We ran GGA-PBEsol on the Pt-In compound Pt3In (space group #65) and found that its formation enthalpy is -0.29 eV atom⁻¹.
When HfTaGaC (hafnium tantalum gallium carbide) (space group #164) (under biaxial strain of +0.5% in the (11-20) plane) is calculated with HSE, the V/N is 15.3 Å³/atom.
When Ni2B (nickel boride) (space group #140) (uniaxially strained by -1.2% along [001]) is calculated with r²SCAN, the average lateral strain is 0.338 %.
We ran PET-OMAD-S (machine-learned potential) on ordered Sc0.6In0.4N (space group #166) (remark: without LO-TO splitting) and found that its highest-frequency Γ mode without LO–TO splitting is 630 cm-1.
We ran r²SCAN on GaAlTe2Se (space group #8) and found that its V/N is 30.0 Å³/atom.
When Pt6CdAg3 (space group Pm) (+2.25% biaxial strain in the (010) plane, other dimensions held) is calculated with r²SCAN+SOC, the mean density of states in a window of roughly ±0.2 eV centred on E_F is 0.570 states/eV per atom.
We ran GGA-PBEsol on LaAuAl (space group P-62m) (on the lattice of LaNiAl) and found that its intrinsic resistivity at 300 K is 36.8 μΩ·cm.
When CaCuTeF (space group #129) is calculated with HSE, the calculated energy band gap is 2.67 eV.
We ran optPBE-vdW on the Nb-Cd compound NbCd3 (space group #221) and found that its V/N is 20.2 Å³/atom. In the lab, it shows a volume of 18.72 Å³/atom (diffraction).
We ran GGA-PBEsol on Cd2Sn2AsP3 (space group C2) and found that its formation enthalpy is -0.09 eV atom⁻¹.
When V2Se (vanadium selenide) (space group #129) is calculated with r²SCAN+D3(BJ), the formation enthalpy is -0.52 eV atom⁻¹.
When Zr3N4 (zirconium nitride) (space group #166) is calculated with HISS, the calculated energy band gap is 2.34 eV. In the lab, Zr3N4 (cubic (c-Zr3N4), I-43d) shows a band gap of 1.6 eV.
When ordered W0.5Mo1.5Nb (space group #123) is calculated with r²SCAN, the intrinsic resistivity at 300 K is 4.9 μΩ·cm.
When the Li-Zr-Cu compound LiZrCu4 (space group #216) is calculated with r²SCAN+rVV10, the formation enthalpy is -0.09 eV atom⁻¹.
We ran r²SCAN on ordered In0.5Al2.5N2P (space group #146) and found that its conduction-band effective mass is 0.27 mₑ.
We ran SevenNet-0 (machine-learned potential) on Ca2SnSe4 (calcium tin selenide) (space group #55) and found that its θ_D^el is 202.1 K.
We ran r²SCAN on the Y-Co-Zn-Al compound YCoZnAl2 (space group #107) (remark: without LO-TO splitting) and found that its highest-frequency Γ mode without LO–TO splitting is 341 cm-1.
We ran r²SCAN on Sr2BiH2 (strontium bismuth hydride) (space group #139) and found that its V/N is 23.5 Å³/atom.
When Cu2SnSSe2 (space group #36) is calculated with GGA-PBEsol, the formation enthalpy is -0.28 eV atom⁻¹.
We ran optB88-vdW on ordered Sn0.5Ge1.5O3 (space group #146) (under 1 GPa pressure) and found that its V/N is 14.2 Å³/atom.
We ran DFT-LDA on FeGeN2 (space group #194) and found that its V/N is 9.9 Å³/atom.
When MnAl2Te4 (manganese aluminum telluride) (space group #121) is calculated with r²SCAN, the V/N is 31.9 Å³/atom.
When the Ti-Mn-V-Pt compound Ti2MnVPt4 (space group #65) is calculated with HSE, the calculated energy band gap is 0.00 eV.
We ran r²SCAN+SOC on the Pt-Rh compound Pt3Rh (space group #221) and found that its V/N is 14.9 Å³/atom.
We ran GGA-PBEsol on NaGaGeSe2S2 (space group #5) and found that its V/N is 25.5 Å³/atom.
When Ba2SnO4 (space group Pbam) is calculated with GGA-PBEsol, the V/N is 16.6 Å³/atom. Experimentally, Ba2SnO4 (I4/mmm) has a volume of 16.17 Å³/atom (diffraction).
When the Pd-In compound Pd5In (space group #123) is calculated with HSE, the min. optical phonon freq. at Γ (imag. as negative) is 70.62 cm-1.
We ran RPA@r²SCAN on the W-Cr compound WCr2 (space group #227) and found that its formation enthalpy is 0.10 eV atom⁻¹.
We ran PET-MAD-S 1.6 (machine-learned potential) on NaGaS2 (sodium gallium sulfide) (space group #122) and found that its c44 is 22.96 GPa, its ν_H is 0.367, its longitudinal wave speed c_L in a polycrystal is 4.197 km/s, its transverse sound velocity v_t of the polycrystalline aggregate is 1.924 km/s and its θ_D^el is 227.8 K.
We ran AM05 on Cu7Ge (copper germanide) (space group #225) ([110], [001] shear strain component = +0.75%) and found that its mean density of states in a window of roughly ±0.2 eV centred on E_F is 0.263 states/eV per atom, its total energy per atom referenced to zero strain is 0.246 meV/atom and its shearing stress is 0.898 GPa.
When Zr4N4At3Br (space group #42) is calculated with HSE06+D3(BJ), the calculated lowest direct band-gap energy E_dir is 1.702 eV.
When the Ta-Zn compound TaZn3 (space group #123) is calculated with DFT-LDA, the mean density of states in a window of roughly ±0.2 eV centred on E_F is 0.245 states/eV per atom.